- Zn2Sn2BiP2As in C2: PET-MAD-S 1.6 (machine-learned potential) aggregate shear-wave velocity V$_S$ 2.296 km s⁻¹, θ$_D$^el 257.3 K
- B11 TiAg in P4/nmm: revTPSS density of states N(E) averaged over approximately E$_F$ ± 0.2 eV 0.463 states/eV per atom
- CuGeNS in P6$_3$mc, #186: r2SCAN meta-GGA volume per atom 20.2 Å3/atom
- In$_2$Al$_3$As$_2$Sb$_3$ in Imm2, #44: DFT (PBEsol) directionally averaged hole effective mass (harmonic mean) 0.113 m₀, G$_{VRH}$ 27.82 GPa, Hill Young's modulus E$_H$ 71.34 GPa, Poisson's ratio (Hill) 0.282, Vickers hardness H$_V$ from an empirical formula 4.201 GPa
- La-Pd-Zn compound LaPd$_4$Zn in Cmmm, #65: PET-OMat-S (machine-learned potential) E$_f$ -0.73 eV/atom
- In3P2As in Pmm2: DFT (PBEsol) (remark: without LO-TO splitting) highest optical phonon frequency at Γ 327 cm^-1
- H$_3$OCl in R3m, #160: HSE06+D3 (remark: doubtful: two programs disagree under rVV10) c-axis length 8.656 Å
- barium nickel lead oxide (BaNi$_2$Pb$_2$O$_7$) in I4/mmm, #139: r2SCAN meta-GGA (remark: not the ground state) E$_f$ -1.33 eV/atom
- CdZn$_4$SeTe$_4$ in R3m, #160: Stillinger-Weber (force field) G$_{VRH}$ 21.92 GPa, Hill Young's modulus E$_H$ 57.88 GPa, elastic stiffness constant C$_{11}$ 81.48 GPa, elastic stiffness constant C$_{12}$ 38.58 GPa, elastic stiffness constant C$_{13}$ 37.58 GPa, elastic stiffness constant C$_{33}$ 92.55 GPa
- potassium thallium sulfide (KTlS) in P3m1, #156: N12 electron effective mass m* 0.33 m₀
- Sr-Cd compound Sr$_4$Cd in Pm$\bar{3}$m, #221: PET-OMat-S (machine-learned potential) lowest zone-center optical phonon frequency (negative if imaginary) 24.46 cm^-1
- InAl2AsSb2 in P3m1: MACE-MPA-0 (machine-learned potential) lowest zone-center optical phonon frequency (negative if imaginary) 40.19 cm^-1
- calcium strontium sulfide (CaSr$_3$S$_4$) in P4/mmm, #123: evGW@r²SCAN computed electronic band gap 4.88 eV
- rhombohedral Al4C3 in R-3m, -0.75% biaxial strain in the (11-20) plane: PBEsol+D3 computed electronic band gap 1.10 eV; vs experimental value: unstrained Al4C3 (R-3m): band gap = 2.0 eV (approximate value)
- H$_3$SBr in R3m, #160, +1.5% strain applied along the [1$\bar{1}$00] axis: BEEF-vdW (remark: doubtful: it relaxed to a cell whose proportions differ from the given one's by over 8%) volume per atom 18.0 Å3/atom
- Sn$_3$GeS$_8$ in P1, #1: PET-MAD-S 1.6 (machine-learned potential) G$_{VRH}$ 6.98 GPa, Hill Young's modulus E$_H$ 17.67 GPa, highest Γ-point phonon frequency of the simulation cell 412.7 cm^-1, alloy formation enthalpy from the P21 parent compounds SnS$_2$ and GeS$_2$ -6.736 meV atom⁻¹, Poisson's ratio (Hill) 0.266, longitudinal wave velocity of the polycrystalline aggregate 2.552 km s⁻¹
- Ir2PdLi3 in Cmmm: r²SCAN+rVV10 density of states N(E) averaged over approximately E$_F$ ± 0.2 eV 0.765 states/eV per atom
- CaHgBr2 in R-3m: DFT-LDA volume per atom 31.0 Å3/atom
- B20 cobalt monosilicide in P2$_1$3, #198: MS-B86bl (remark: doubtful: it includes the strain energy of another functional's geometry) E$_f$ -0.58 eV/atom; vs experimental value: formation enthalpy = -100.42 kJ/mol
- Zr$_2$TaSiC$_4$ in P3m1, #156, ε$_{biax}$ = -1.5% in the (11$\bar{2}$0) plane: AM05 computed electronic band gap 0.00 eV
- rubidium magnesium iodide (Rb$_2$MgI$_4$) in I4/mmm, #139: MACE-MPA-0 (machine-learned potential) E$_f$ -1.43 eV/atom
- TiSi$_4$C$_5$ in Cm, #8: PET-OMat-S (machine-learned potential) E$_f$ 0.52 eV/atom
- FrKCl2 in R-3m: TASK electron effective mass m* 0.48 m₀
- Fe-Pt-Ni compound FePtNi$_{10}$ in C2/m, #12: r²SCAN+rVV10 density of states N(E) averaged over approximately E$_F$ ± 0.4 eV 0.950 states/eV per atom, spin polarization ratio near the Fermi energy -69.59 %, largest single-site spin moment (m$_{max}$) 3.248 μB
- zirconium titanium vanadium oxide (Zr$_2$Ti$_3$VO$_2$) in Imm2, #44, -2.4% strain applied along the [010] axis: DFT (PBEsol) volume per atom 13.8 Å3/atom
- indium aluminum gallium selenide (In$_2$AlGaSe$_4$) in I$\bar{4}$2m, #121: r2SCAN meta-GGA lowest zone-center optical phonon frequency (negative if imaginary) -47.34 cm^-1
- L12 NbRh$_3$, -3% biaxial strain in (111), no Poisson relaxation: HSE06 hybrid DFT lowest zone-center optical phonon frequency (negative if imaginary) 161.7 cm^-1
- cadmium zinc tin arsenide (CdZnSn$_2$As$_4$) in I$\bar{4}$, #82: rSCAN (remark: doubtful: the gap is so narrow that the bands may be crossed or inverted) computed lowest direct bandgap 0.085 eV
- HfSnS4 in P3m1: rev-vdW-DF2 (remark: without LO-TO splitting) highest optical phonon frequency at Γ 346 cm^-1
- cesium sodium bismuth bromide (CsNa$_2$BiBr$_6$) in R3, #146: r2SCAN meta-GGA volume per atom 35.5 Å3/atom
- copper(II) molybdate-III: HSE06 hybrid DFT (remark: not the ground state) volume per atom 11.5 Å3/atom; vs experimental value: volume = 11.13 Å³/atom (diffraction)
- La-Cd-Al compound La$_2$CdAl$_7$ in P4mm, #99: HSE06 hybrid DFT E$_f$ -0.40 eV/atom